Simulation summary

At the r²SCAN level, the Zr₃W₄N₁₂ (110) surface (P4/nbm, No. 125) (remark: perhaps lowered by a distortion) shows a surface energy of 1.28 J/m². According to r2SCAN+rVV10, MgSi₂P₂Cl₂ (R-3m, No. 166) has a shear modulus of 21 GPa and a Young's modulus of 52 GPa. At the r²SCAN level, MgNbN₂ (P6₃/mmc, No. 194) shows an energy of formation of -1.25 eV per atom. According to r²SCAN, AgNbO₃ (R3c, No. 161) has an energy of formation of -2.09 eV per atom. According to r2SCAN+U, Ba₆Sr₄Mg₂Ga₂OsTa₂W₃O₃₀ (Immm, No. 71) (remark: without LO-TO splitting) has a top optical phonon of 836 cm⁻¹. According to r²SCAN, the LiPdGa (11-20) surface (P-3m1, No. 164) has a work function of 4.17 eV. According to r²SCAN, PtNbO₂ (P-6m2, No. 187) has a net moment of 0.00 μB per atom. According to r²SCAN, YAgO2 (R-3m) has a net moment of 0.00 μB per atom. According to r²SCAN, SrYTiN₃ (C2/c, No. 15) has a bulk modulus of 110 GPa. According to Boltzmann equation in r2SCAN, perovskite NaMgF₃ (Pnma, No. 62) (temperature: 300) has a mean lattice thermal conductivity in r2SCAN at 300 K of 3.77 W/(m K), a lattice thermal conductivity in its worst direction at 300 K by the Boltzmann equation in r2SCAN of 3.59 W/(m K), a ratio of the best direction's lattice thermal conductivity to the worst's at 300 K by the Boltzmann equation in r2SCAN of 1.08, a mean width of the phonons, as a share of their frequency, at 300 K by the Boltzmann equation in r2SCAN of 3.60 % and a share of the lattice thermal conductivity that is tunnelling between modes at 300 K by the Boltzmann equation in r2SCAN of 21.00 %. According to r²SCAN, Ge₃Se₄ (R-3m, No. 166) has a root-mean-square Fermi velocity of 5.26 10⁵ m/s, a plasma frequency along a of 3.67 eV, a plasma frequency along b of 3.67 eV and a plasma frequency along c of 2.85 eV. According to r²SCAN, Cs₂CuSbSe₄ (Fddd, No. 70) has an energy above competing phases of 47 meV/atom. According to r2SCAN, with PBEsol+U's ε∞, Ga4NbO8 (C2/m) has a static permittivity of 13.6. At the r²SCAN level, the spinel MnSc₂S₄ (100) surface shows an ionization potential of 5.97 eV. According to HSE06, Ag₂PdO₃ (Cm, No. 8) has a calculated band gap of 1.40 eV. According to r2SCAN+rVV10, the (310) surface of NF3 (P213) has a surface energy of 0.09 J/m². At the r2SCAN+rVV10 level, Lu₂ZnS₄ (P3m1, No. 156) shows a bulk modulus of 78 GPa. At the Boltzmann equation in PET-MAD, on a structure that the potential relaxed and DFT didn't level, Sn₁₉Ge₄ (I-43m, No. 217) (temperature: 300) shows a mean lattice thermal conductivity at 300 K by the Boltzmann equation in a learned potential of 4.69 W/(m K), a lattice thermal conductivity in its best direction at 300 K by the Boltzmann equation in a learned potential of 4.69 W/(m K), a lattice thermal conductivity in its worst direction at 300 K by the Boltzmann equation in a learned potential of 4.69 W/(m K), a ratio of the best direction's lattice thermal conductivity to the worst's at 300 K by the Boltzmann equation in a learned potential of 1.00, a mean lattice thermal conductivity with one isotope of each element at 300 K by the Boltzmann equation in a learned potential of 4.76 W/(m K) and a mean width of the phonons, as a share of their frequency, at 300 K by the Boltzmann equation in a learned potential of 1.07 %. At the r2SCAN+rVV10 level, Cs₄TlInSb₄ (Pnma, No. 62) (temperature: 300) shows a lattice thermal conductivity in its best direction at 300 K by the Boltzmann equation in r2SCAN of 0.30 W/(m K), a mean lattice thermal conductivity with one isotope of each element at 300 K by the Boltzmann equation in r2SCAN of 0.27 W/(m K), a share of the heat-carrying phonons' scattering that is by four-phonon collisions at 300 K by the Boltzmann equation in r2SCAN of 12.4 %, a free path beyond which half of the heat is carried at 300 K by the Boltzmann equation in r2SCAN of 12.3 nm, a lattice thermal conductivity along a at 300 K by the Boltzmann equation in r2SCAN of 0.29 W/(m K) and a lattice thermal conductivity along b at 300 K by the Boltzmann equation in r2SCAN of 0.30 W/(m K). At the G0W0 from r2SCAN, with spin-orbit coupling where it matters, at 300 K level, ZrSe₃ (P2₁/m, No. 11) shows a density-of-states mass of the holes by G0W0 of 0.95 mₑ. According to r²SCAN, B20 RhGe has a net moment of 0.00 μB per atom. According to an optimally tuned hybrid with spin-orbit coupling, Rb₃Ca₂VMo₂O₁₂ (C2/c, No. 15) has a calculated band gap of 6.33 eV. At the Meep, on r2SCAN with the gap of HSE06 level, GeSe₂ (I-42d, No. 122) shows an efficiency of a flat lens's zone at 532 nm of 80 %. At the r²SCAN level, Fe2Ga (Immm) shows an energy of formation of -0.06 eV per atom. According to HSE06, on the structure from rev-vdW-DF2, TlI-type SnS has an electronic permittivity in HSE06 of 15.56. Experimentally, SnS (Pnma) has an electronic permittivity of 19 (single crystal, along b, 300 K, oscillator fit to polarised far-infrared reflectivity). According to r²SCAN, CsCuPTeSe₂ (P2₁/c, No. 14) has a volume of 31.1 Å³ per atom. At the r²SCAN level, Zr₂NH₂ (P-3m1, No. 164) shows a volume of 10.2 Å³ per atom. At the r²SCAN level, the Rb₃KLi₂Fe₂F₁₂ (203) surface (P4/nmm, No. 129) shows a surface energy of 0.45 J/m². According to r²SCAN, Mg₁₃Se₇S₆ (P6₃, No. 173) has a volume of 24.6 Å³ per atom. At the r²SCAN level, TiVC₂ (Pmmn, No. 59) (spin-orbit: if heavy) shows a logarithmic mean energy of the phonons that couple in r2SCAN, with any correction for spin-orbit coupling of 30.7 meV, a London penetration depth without defects in r2SCAN, with any correction for spin-orbit coupling of 54 nm, a coherence length without defects in r2SCAN, with any correction for spin-orbit coupling of 27 nm, a spread of the superconducting gap over the Fermi surface in r2SCAN, with any correction for spin-orbit coupling of 70 % and a product of λ and the phonons' mean square energy in r2SCAN, with any correction for spin-orbit coupling of 1483 meV². At the HSE06 level, delafossite CuScO₂ (R-3m, No. 166) shows a net moment of 0.00 μB per atom. According to r²SCAN, Mg₂Re₂Te₅ (R-3, No. 148) has an energy of formation of -0.36 eV per atom.